MACE-MPA-0 (machine-learned potential) gives tetragonal YLuInO$_2$ (I4mm) a V/N of 20 Å³ per atom.

MS-B86bl gives tetragonal TiPt$_2$ (I4/mmm) an electronic DOS in a window of about ±0.2 eV centered on the Fermi energy of 0.761 states/eV per atom and an average Fermi velocity of 2.977 10⁵ m/s.

PET-OMAD-S+D3(BJ) (machine-learned potential) predicts that monoclinic ScSbSe$_3$ (P2$_1$/m) (remark: without LO-TO splitting) has a top zone-centre optical mode of 269 cm⁻¹.

BLYP gives Cs2AsBr5 (#107) a single-crystal elastic constant C44 of 2.95 GPa, a Hill-averaged Poisson ratio of 0.277, a longitudinal sound speed in the polycrystalline material of 1.734 km s⁻¹, a transverse elastic wave velocity in the polycrystal of 0.963 km s⁻¹ and an elastic-constant Debye temperature T$_D$ of 88.27 K.

DFT-LDA predicts that trigonal CaScCu$_2$Pb$_2$ (P-3m1) has a lowest zone-center optical phonon frequency (negative if imaginary) of 57.44 cm⁻¹.

DD-r2SCANH predicts that tetragonal Mg$_2$SiO$_4$ (I-42d) (pressurized to 6 GPa) has a calculated band gap E$_g$ of 9.3 eV. In experiments on Mg2SiO4 (forsterite, Pnma) at ambient pressure, the band gap is 8.8 eV (298 K, approximate value).

r²SCAN gives anatase TiO$_2$ (I4$_1$/amd) (uniaxially strained by +0.8% along [001]) a V/N of 11 Å³ per atom. As measured, unstrained TiO2 (I41/amd) has a volume of 12.01 Å³/atom (diffraction).

GGA-PBEsol gives HgBiOTe (Cmme) (at 1.5 GPa) (remark: without LO-TO splitting) a top zone-centre optical mode of 364 cm⁻¹.